Nb-Cu-Co-Al compound NbCu₂CoAl₂ (space group Pmma), +1% uniaxial strain parallel to [010]
functional: r2SCAN
V/N: 13 Å3/atom

La3O4At (space group P4/mmm)
functional: PBEsol
remark: doubtful
harmonic average of the effective mass of holes over crystal directions: 2.282 mₑ

SrTa₂O₆ (strontium metatantalate) (space group P3̄1m), (101̄0) biaxial strain, ε = +2.4%
functional: MS0
V/N: 15 Å3/atom
measured: unstrained SrTa2O6 (Pnma): volume 13.12 Å³/atom (diffraction)

BaLaFeRuO6 (space group I-4)
functional: r2SCAN
density: 6.988 g/cc
⟨dNN⟩: 2.119 Å
length of lattice vector a: 5.598 Å
length of lattice vector c: 8.025 Å
mean Fe-site bond distance (CN = 6): 2.020 Å

C₁₄H₁₀Br₄FeS₉ (space group P1̄), at 4 gigapascals
functional: rVV10+SOC
maximum local spin moment: 3.576 μ_B
maximum absolute site-resolved orbital moment m_orb: 0.070 μ_B

vanadium rhenium telluride (VRe₃Te₈) (space group R3̄m)
functional: HSE06
calculated Eg: 0.0 eV

lead zinc sulfide (Pb₃ZnS₄) (space group P4/mmm)
functional: HSE06
calculated smallest valence-to-conduction band gap at the same k-point: 0.793 eV

GaAl3P3Sb (space group R3m)
functional: HSE06
B0: 79 GPa

keatite (silicon dioxide), -3% uniaxial strain parallel to [110]
functional: HSE06
calculated smallest valence-to-conduction band gap at the same k-point: 7.501 eV
measured: unstrained SiO2 (P42/mnm): optical gap 8.75 eV (single crystal, 290 K, optical absorption threshold)

Sc-Au-Cu compound Sc₄Au₃Cu (space group P4/mmm), (001) biaxial strain, ε = -0.75%
functional: MACE-MPA-0 (machine-learned potential)
V/N: 19 Å3/atom

PbMg₇S₆Se₂ (space group P3m1)
functional: LDA
remark: doubtful: it includes the strain energy of another functional's geometry
formation enthalpy: -1.3 eV/atom

C₆F₄I₂ (space group P2₁/c), (001) biaxial strain, ε = -1%
functional: HSE06+D3
maximum distance from F to its first-shell neighbors: 1.337 Å

zirconium tantalum telluride (Zr₂TaTe₆) (space group C2/m), sheared by +4.5% between the [100] and [010] axes
functional: LDA
density of states within about 0.2 eV of the Fermi energy: 0.483 states/eV per atom

Pb₄Ge₃Sn (space group Cmm2), (100) biaxial strain, ε∥ = +3%, ε⊥ = 0
functional: optB86b-vdW
density of states within about 0.2 eV of the Fermi energy: 0.323 states/eV per atom

Co-Pd compound Co₃Pd (space group P6̄m2)
functional: PBEsol
density: 10.13 g/cc
⟨dNN⟩: 2.454 Å
length of lattice vector a: 2.566 Å
length of lattice vector c: 8.142 Å
mean Pd-site bond distance (CN = 12): 2.593 Å

PtZnPb2O6 (space group R3)
functional: HSE06
calculated smallest valence-to-conduction band gap at the same k-point: 1.596 eV

VHg (space group Pm-3m)
functional: PBEsol
remark: not the ground state
formation enthalpy: 0.4 eV/atom

nickel platinum oxide (NiPt₃O₈) (space group P3̄m1), (0001) biaxial strain, ε = +0.75%
functional: r2SCAN+rVV10
harmonic average of the effective mass of holes over crystal directions: 2.385 mₑ
E_strained − E_unstrained: 1.595 meV/atom
mean in-plane stress σ∥ (positive = tensile): 3.218 GPa

C₅H₆IN₃O₂ (space group P2₁2₁2₁), at 2 gigapascals
functional: HSE06+D3(BJ)
remark: doubtful
harmonic average of the effective mass of holes over crystal directions: 4.910 mₑ

Ag₂Zn₂AlGaS₆ (space group P1)
functional: HSE06
Debye temperature from elastic constants: 304.7 K

RbBrCl2 (space group R-3m), -1% biaxial strain in the (0001) plane
functional: rMGGAC
remark: doubtful
harmonic average of the effective mass of holes over crystal directions: 2.521 mₑ

BaGa2B2O7 (space group Cmcm), -1.5% biaxial strain in the (001) plane
functional: HSE06
calculated Eg: 6.0 eV

Ru2Al3 (space group I4/mmm), -1.5% uniaxial strain along [100]
functional: SevenNet-l3i5 (machine-learned potential)
E_strained − E_unstrained: 0.861 meV/atom
σ_uniaxial (tensile > 0): -1.362 GPa

AgAlO2 (space group P63/mmc), +1.2% shear strain between [11-20] and [1-100]
functional: rMGGAC
calculated smallest valence-to-conduction band gap at the same k-point: 3.203 eV